Crystal & Symmetry & System & experiment & Method & Remark & Result \\
\hline
tetragonal cesium potassium palladium fluoride (CsK$_2$PdF$_5$) & P4/mbm & - & - & r²SCAN+rVV10 & - & mean atomic volume 17.9 A^3/atom \\
In2Ge2O7 & P21/c & - & - & r²SCAN+rVV10 & - & magnetization M 0.00 μB/atom \\
Ruddlesden-Popper SnBa$_2$O$_4$ & - & ion: Cu, by: interstitial, directions: 1 & - & r²SCAN (on a learned potential's structures, which DFT didn't relax again where its forces were small, with any size correction from that potential's own relaxations) & here with no correction for the supercell's size & copper interstitial migration energy along the most favorable pathway 0.61 eV \\
orthorhombic AgSbTe & Pnma & (100) facet & - & r²SCAN+rVV10 & - & work function φ 4.51 eV \\
tetragonal Y-Ru-Ga compound Y$_2$Ru$_5$Ga$_9$ & I4/mmm & (110) facet & - & DFT (r2SCAN) & - & surface formation energy 1.61 J/m² \\
Na4MgSi2Se6 & C2 & - & - & HSE06's gap, shifted by Allen-Heine-Cardona theory (r²SCAN) and a learned potential's expansion (of a structure that only it relaxed) & - & 300 K electronic band gap with lattice vibrations treated in r²SCAN 3.26 eV \\
orthorhombic Ti-Ta-Pt compound Ti$_2$TaPt$_5$ & Ibam & (021) facet & - & DFT (r2SCAN) & - & surface formation energy 2.03 J/m² \\
monoclinic gallium aluminum chromium nitride (Ga$_7$Al$_{24}$CrN$_{32}$) & Cm & (021) facet & - & DFT (r2SCAN) & may be polar & surface formation energy 2.84 J/m² \\
monoclinic calcium yttrium beryllium oxide (CaY$_2$BeO$_5$) & P2$_1$/c & - & - & DD-r²SCANH with spin-orbit coupling & - & DD-r2SCANH minimum direct gap minus fundamental gap 0.00 eV \\
hexagonal Hf$_3$C$_2$Sb & P6$_3$/mmc & - & - & DFT (r2SCAN) & - & shear elastic modulus 91 GPa; Young's modulus 233 GPa \\
monoclinic lanthanum chromium oxide (La$_2$CrO$_6$) & C2/c & - & volume 14.26 Å³/atom (diffraction) & hybrid DFT (HSE06) & - & mean atomic volume 14.2 A^3/atom \\
monoclinic Zn$_3$TeSe$_2$ & Cc & silicon-on-selenium substitution ($\mathrm{Si_{Se}}$) & - & r²SCAN+rVV10, against HSE06's band edges & - & donor transition level below the conduction band minimum 2.00 eV; E$_A$ − E$_V$ 0.92 eV; trap depth of the deepest defect level, relative to the nearest band edge 0.92 eV; defect luminescence band maximum 1.15 eV; classical carrier capture barrier ΔE$_b$ 1.63 eV \\
orthorhombic hafnium titanium nitride (HfTi$_2$N$_2$) & Immm & interstitial fluorine ($\mathrm{F_{i}}$) & - & DFT (r2SCAN) & - & binding energy of an extra fluorine atom to the host lattice 3.36 eV; volume occupied by a single inserted F atom 3.5 Å3; net cell magnetic moment change ΔM for one added F atom 0.00 Bohr magnetons \\
rhombohedral lithium tin chloride (LiSnCl$_3$) & R$\bar{3}$ & - & - & hybrid DFT (HSE06) & - & calculated band-gap energy 3.98 eV \\
monoclinic C$_4$H$_{10}$N$_2$S & P2$_1$/c & - & - & r²SCAN+rVV10 & - & B$_0$ 13 GPa \\
La4Bi3Se & P2/c & - & - & r²SCAN+rVV10 & - & density 7.63 g/cm3; ΔE vs. competing phases 15 meV per atom; E$_{coh}$ per atom 4.94 eV per atom; electronic DOS g(E$_F$) 0.33 per eV per atom \\